Calculated properties

Calculations on rhombohedral cadmium metastannate with PBEsol yield an average volume per atom of 13.1 A^3/atom. With GLLB-SC, we obtain for monoclinic InAlSe2 [Cm, No. 8] (uniaxial strain ε = +2% along [100]) (remark: doubtful) a conduction-band effective mass of 0.33 m_e. With PBE, we obtain for rhombohedral AlSc4N5 [R-3m, No. 166] ((0001) biaxial strain, ε = -1%) an E_strained − E_unstrained of 3.427 meV atom⁻¹ and an average of the two in-plane principal stresses (tension taken as positive) of -5.138 GPa. With PET-OMat-S (machine-learned potential), we obtain for fluorite-type CoSi2 [Fm-3m] (-4.5% biaxial strain in the (001) plane, other dimensions held) an E_strained − E_unstrained of 75.64 meV atom⁻¹ and an average of the two in-plane principal stresses (tension taken as positive) of -21.84 GPa. Calculations on GeBiSbTe4 [I-4m2] with PET-OMat-S (machine-learned potential) yield an E_form of -0.03 eV/atom. Calculations on Ga4Se3S [P3m1] with r²SCAN+D4 yield an average volume per atom of 23.9 A^3/atom. Calculations on ZnSnGe2O4 [I4mm] with LDA yield a minimum optical phonon frequency ω_min at the Γ point (imaginary modes negative) of 58.90 1/cm. Calculations on monoclinic SnGe3Se4 [Cm, No. 8] (under +6.75% shear between [001] and [010]) with PBEsol (remark: doubtful: the gap is so narrow that the bands may be crossed or inverted) yield a theoretical smallest direct gap of 0.373 eV. With MACE-MPA-0 (machine-learned potential), we obtain for rock-salt silver chloride [Fm-3m, No. 225] (-3% biaxial strain in (111), no Poisson relaxation) an E_strained − E_unstrained of 11.83 meV atom⁻¹ and an average of the two in-plane principal stresses (tension taken as positive) of -3.010 GPa. With PBE+U, we obtain for monoclinic MgMnGe2O6 [C2/c, No. 15] a length of lattice vector a of 9.850 Å, a lattice parameter b of 9.296 Å, a c of 5.262 Å and a lattice angle β of the conventional cell of 100.4 degrees. With LDA (VWN), we obtain for hexagonal palladium antimonide [P6_3/mmc, No. 194] (initial structure: wurtzite) (remark: doubtful: it includes the strain energy of another functional's geometry) a relative energy E_rel (reference: P63/mmc structure) of 327.8 meV atom⁻¹. Calculations on orthorhombic GaB2N3 [Imm2, No. 44] with PET-OMAD-S (machine-learned potential) (remark: without LO-TO splitting) yield a top zone-centre optical mode of 946 1/cm. Calculations on orthorhombic PdSeS [Pca2_1, No. 29] with LAK yield a theoretical band gap of 0.00 eV. When PdSeS (PdS2 type) is measured, the band gap is 0.65 eV. With GW (G0W0@PBE), we obtain for SnCO4 [I-4] a theoretical band gap of 4.69 eV. With r²SCAN+D3(BJ), we obtain for TaMo3S7Te [Cm] (-1.5% biaxial strain in the (100) plane) a maximum distance from S to its first-shell neighbors of 2.444 Å and an ε⊥ (normal to the (100) plane) of 0.571 %. Calculations on CuGaSe2 [I41/amd] with PBEsol yield a D(E) averaged from about 0.2 eV below to about 0.2 eV above EF of 0.402 states/eV per atom and a relative energy E_rel (reference: I-42d structure) of 190.3 meV atom⁻¹. Calculations on WMoS6 [Amm2] (+1.5% biaxial strain in the (001) plane) with GFN1-xTB (tight binding) (remark: doubtful: it relaxed to a cell whose proportions differ from the given one's by over 8%) yield a D(E) averaged from about 0.2 eV below to about 0.2 eV above EF of 0.166 states/eV per atom, an E_strained − E_unstrained of 5.155 meV atom⁻¹ and an average of the two in-plane principal stresses (tension taken as positive) of 2.437 GPa. Calculations on trigonal In3Ga4AlSe8 [P3m1, No. 156] with PBE+D3(BJ) yield an average volume per atom of 26.2 A^3/atom. With HSE06, we obtain for cubic BaSrHfTiO6 [F-43m, No. 216] a theoretical band gap of 3.98 eV. With PBE0, we obtain for 2H-WSe2 [P63/mmc] (+1% uniaxial strain along [11-20]) a theoretical smallest direct gap of 2.669 eV. In experiments on unstrained WSe2 (2H, P63/mmc), the smallest direct gap is 1.73 eV. Calculations on tetragonal CdMgSeTe [P4/mmm, No. 123] (in the HgMgSeTe lattice) with r²SCAN yield a theoretical band gap of 0.00 eV. Calculations on PbCdSe2 [P3m1] with LDA yield a conduction-band effective mass of 0.32 m_e. Calculations on Ga3AlSb4 [Pmm2] (+1.5% uniaxial strain along [010]) with PET-MAD-S 1.6+D3(BJ) (machine-learned potential) yield an E_strained − E_unstrained of 1.456 meV atom⁻¹ and a uniaxial normal stress (compression negative) of 1.100 GPa. With PET-OMat-S (machine-learned potential), we obtain for tetragonal LaIrSi3 [I4mm, No. 107] ((001) biaxial strain, ε = -1%) an E_strained − E_unstrained of 2.339 meV atom⁻¹ and an average of the two in-plane principal stresses (tension taken as positive) of -2.132 GPa. Calculations on monoclinic Cd7SeSTe5 [Cm, No. 8] (in the Hg7SeSTe5 lattice) with WC yield a conduction-band effective mass of 0.06 m_e. With PBEsol, we obtain for monoclinic Ta5WN6 [Cm, No. 8] an average volume per atom of 11.1 A^3/atom. Calculations on α-quartz SiO2 [P3221] (+1% uniaxial strain along [11-20]) with PBEsol yield an E_strained − E_unstrained of 0.115 meV atom⁻¹ and a uniaxial normal stress (compression negative) of 0.676 GPa. Calculations on trigonal Ga2SeS [P3m1, No. 156] (P3m1 ordered phase, 17% dissimilar pairs) with PBE+D3 (remark: doubtful: it includes the strain energy of another functional's geometry) yield an energy per atom referenced to the P-6m2-ordered phase with 33% unlike pairs of 0.004 meV atom⁻¹. Calculations on tetragonal zinc chromite [I4_1/amd, No. 141] with PBEsol yield an average volume per atom of 10.1 A^3/atom. When ZnCr2O4 (Fd-3m) is measured, the volume is 10.32 Å³/atom (298 K, diffraction). Calculations on orthorhombic InB3N4 [Pmm2, No. 25] with PET-OMat-S (machine-learned potential) (remark: doubtful: it includes the strain energy of another functional's geometry) yield an E_form of -0.12 eV/atom. Calculations on trigonal CoAgGa [P3m1, No. 156] (ferromagnetic (10-10) planes stacked antiferromagnetically) with PBE yield a density of 8.828 g/cm^3 and a mean nearest-neighbour distance of 2.549 Å. Calculations on monoclinic YSc2Ga3N6 [C2/m, No. 12] with PET-OMAD-S (machine-learned potential) yield a minimum optical phonon frequency ω_min at the Γ point (imaginary modes negative) of -170.5 1/cm.